First-principles data

1. bixbyite lanthanum(III) oxide: r2SCAN+D4 lattice constant a 11.352 Å; vs lab value: a = 11.3 Å (body-centred cubic)
2. orthorhombic chromium carbonyl (Pnma, #62): optB88-vdW lattice constant a 11.436 Å, lattice constant b 10.856 Å, lattice constant c 6.158 Å; vs lab value: a = 11.474, b = 10.894, c = 6.189 Å (11 K, diffraction, on the paper's own axes)
3. Ni3S4 (Fd-3m): revTPSS lattice constant a 9.372 Å; vs lab value: a = 9.48 Å
4. demicheleite-(Cl) (BiSCl) (Pnma): r²SCAN lattice constant a 7.821 Å, lattice constant b 4.001 Å, lattice constant c 10.388 Å; vs lab value: a = 7.7, b = 4, c = 9.87 Å (diffraction, on the paper's own axes)
5. L10 platinum manganese: OFR2 lattice constant a 2.781 Å, lattice constant c 3.663 Å; vs lab value: a = 2.83, c = 3.665 Å (L1_0, primitive tetragonal cell)
6. spinel manganous ferrite: r2SCANh lattice constant a 8.478 Å; vs lab value: a = 8.474 Å (spinel, synthetic)
7. chalcopyrite silver indium disulfide (I4̄2d, #122): r²SCAN lattice constant a 5.896 Å, lattice constant c 11.329 Å; vs lab value: a = 5.82, c = 11.17 Å (chalcopyrite, 298 K)
8. monoclinic digallium trisulfide (Cc, #9): rev-vdW-DF2 lattice constant a 11.166 Å, lattice constant b 6.425 Å, lattice constant c 7.077 Å, cell angle β 121.02 degrees; vs lab value: a = 11.117 Å (monoclinic ordered metal-deficient zinc blende, Cc setting, powder XRD, on the paper's own axes)
9. L21 Fe₂VSn: rev-vdW-DF2 lattice constant a 5.970 Å; vs lab value: a = 5.959 Å (diffraction)
10. cubic ytterbium monoarsenide (Fm3̄m, #225): r2SCAN+rVV10 lattice constant a 5.746 Å; vs lab value: a = 5.698 Å (NaCl type)
11. orthorhombic CsSmGeSe₄ (P2₁2₁2₁, #19): HSE06+D3 lattice constant a 6.626 Å, lattice constant b 6.969 Å, lattice constant c 17.988 Å; vs lab value: a = 6.707, b = 7.067, c = 18.334 Å (298 K, diffraction, on the paper's own axes)
12. K3Cu3Th2S7 (Cmcm): rev-vdW-DF2 lattice constant a 4.041 Å, lattice constant b 14.013 Å, lattice constant c 24.588 Å
13. orthorhombic bismuth tetrathiophosphate (Ibca, #73): RPBE (remark: it relaxed far from the starting structure) lattice constant a 11.841 Å, lattice constant b 11.394 Å, lattice constant c 22.224 Å; vs lab value: a = 10.601, b = 11.112, c = 19.661 Å (diffraction, on the paper's own axes)
14. Pb4V2O4(Se2O5)(SeO3)4 (Fdd2): BLYP lattice constant a 12.515 Å, lattice constant b 26.980 Å, lattice constant c 13.929 Å; vs lab value: a = 12.215, b = 25.029 Å (single crystal, 296 K, single-crystal X-ray diffraction, on the paper's own axes)
15. berthierite (FeSb2S4) (Pnma): PBE+D3 lattice constant a 11.013 Å, lattice constant b 3.611 Å, lattice constant c 13.388 Å; vs lab value: a = 11.385, b = 3.765, c = 14.147 Å (orthorhombic berthierite, Pnma setting, powder XRD, on the paper's own axes)
16. infinite-layer LaNiO₂: r2SCAN+U lattice constant a 3.984 Å, lattice constant c 3.339 Å; vs lab value: a = 3.958, c = 3.363 Å (infinite-layer tetragonal, 300 K, powder XRD)